Simulation summary

DFT (r2SCAN) predicts that Rb3CuZrS4 (P2/c) has a volume of 31.8 Å³/atom.
DFT (r2SCAN) predicts that RbLaMg₇As₆ (R3) has an energy of formation of -0.90 eV/atom.
DFT (r2SCAN) gives SmErCl₆ (P3̄) an energy of formation of -2.61 eV/atom.
DFT (r2SCAN) predicts that Li₂Fe₃O₅ (P1̄) has a volume of 9.1 Å³/atom.
r²SCAN+U gives Na₄FeO₂Cl₃ (P2/m) a largest atomic moment of 3.70 μB, a magnetisation of 0.00 T and a lead of parallel spins over the best other order of -124 meV per magnetic atom.
r²SCAN+U gives iron antimonate (Cmm2) a volume of 11.1 Å³/atom.
DFT-PBE predicts that silica (C2/c) has a theoretical least direct gap of 5.86 eV. In experiments on SiO2 (P42/mnm), the optical gap is 8.75 eV (single crystal, 290 K, optical absorption threshold).
PBE+U predicts that CaCoF₄ (P2/c) has a largest atomic moment of 2.59 μB, a magnetisation of 0.00 T and a lead of parallel spins over the best other order of -5 meV per magnetic atom.
DFT (r2SCAN) gives NaSrZrSbO₆ (F4̄3m) a volume of 13.1 Å³/atom.
G0W0 with the Bethe-Salpeter equation (from r²SCAN) predicts that niobium oxyphosphate (C2) has an energy of the lowest direct exciton by G0W0 and the Bethe-Salpeter equation of 4.55 eV and a theoretical binding energy of the exciton that the optical gap counts of 1.01 eV.
DFT (r2SCAN) gives AgBiO₂ (C2/c) an energy of formation of -0.80 eV/atom.
DFT (r2SCAN) predicts that K₂PdH₆ (Fm3̄m) has a density of 2.35 g/cm³, an energy above competing phases of -17 meV/atom and a cohesive energy of 2.50 eV/atom.